DFT results

Calculations on Sr2SSe (No. 123) (-0.75% biaxial strain in the (110) plane) with HSE06 yield a computed smallest direct gap of 3.227 eV. With SevenNet-l3i5 (machine-learned potential), we obtain for Cu2MgSiO4 (No. 12) a formation energy of -1.8 eV per atom. With r²SCAN, we obtain for CsNaZnO2 (No. 15) (remark: without LO-TO splitting) a highest zone-center phonon of 507 cm⁻¹. With r2SCAN+SOC, we obtain for BaSr2Mg2As4 (No. 12) a formation energy of -1.2 eV per atom. With B1WC, we obtain for SrCa5Te6 (No. 12) a computed smallest direct gap of 3.097 eV. Calculations on Nb2Ru3 (No. 139) with SCAN+rVV10 yield a density of states within about 0.4 eV of the Fermi level of 0.634 states/eV per atom. With rev-vdW-DF2, we obtain for CsKTiF6 (No. 149) a volume of 22 Å³ per atom. With GGA-PBEsol, we obtain for Zn5SSe3Te (No. 44) (remark: without LO-TO splitting) a highest zone-center phonon of 290 cm⁻¹. With r²SCAN, we obtain for MgZn2O3 (No. 119) (at 10 GPa) a volume of 11 Å³ per atom. With GGA-PBEsol, we obtain for tetragonal cesium superoxide a resistivity times mean free path, ρλ (in the basal plane) of 22.67 10⁻¹⁶ Ω m² and a resistivity times mean free path, ρλ (along c) of 7.909 10⁻¹⁶ Ω m². With r²SCAN, we obtain for BaCdSnO4 (Pmc21) an electron effective mass of 0.32 electron masses. With SCAN, we obtain for Ga3P2As (I-4m2) a volume of 21 Å³ per atom. Calculations on zinc-blende GaAs (F-43m) (+2% biaxial strain in the (110) plane, other dimensions held) with HSE06 yield a computed band gap of 1.0 eV. Experimentally, unstrained GaAs (F-43m) has a band gap of 1.4 eV (300 K). Calculations on YAlO2S (P4mm) with BEEF-vdW yield a volume of 15 Å³ per atom. Calculations on Sc2TeSe3 (Cm) with BEEF-vdW yield a volume of 24 Å³ per atom. Calculations on GeSi4 (C2/m) with GW (G0W0 from r2SCAN) yield a computed smallest direct gap of 1.510 eV. With MGGAC, we obtain for LiBaAlSb2 (I-4m2) an electron effective mass of 0.38 electron masses. Calculations on Cs2SrCl4 (No. 139) with PBEsol+D3(BJ) yield an electron effective mass of 0.42 electron masses. With HSE06, we obtain for Mo3Se3S2Te (No. 1) a computed smallest direct gap of 0.890 eV. With BEEF-vdW, we obtain for ZnGaAsS (R3m) a formation energy of -0.6 eV per atom. Calculations on chalcopyrite copper indium diselenide (No. 122) with r²SCAN yield a shear modulus (Hill average) of 23.14 GPa, a Young's modulus (Hill average) of 61.66 GPa, an elastic constant C11 of 78.85 GPa, an elastic constant C12 of 51.69 GPa, an elastic constant C13 of 52.55 GPa and an elastic constant C33 of 80.94 GPa. Measurements on it find a shear modulus of 21.81 GPa (polycrystal, 295 K, from pulse-echo speeds of sound) and a Young's modulus of 68.8 GPa (chalcopyrite, ultrasound). Calculations on nickel monoaluminide (No. 191) with HSE06 yield a lowest optical phonon at the zone centre (negative if imaginary) of 139.0 cm⁻¹. Calculations on Ca3BN3 (P4/mmm) with rev-vdW-DF2 (remark: doubtful: it includes the strain energy of another functional's geometry) yield a formation energy of -1.2 eV per atom. Calculations on SrAuAs (No. 187) with GGA-PBEsol (remark: without LO-TO splitting) yield a highest zone-center phonon of 167 cm⁻¹.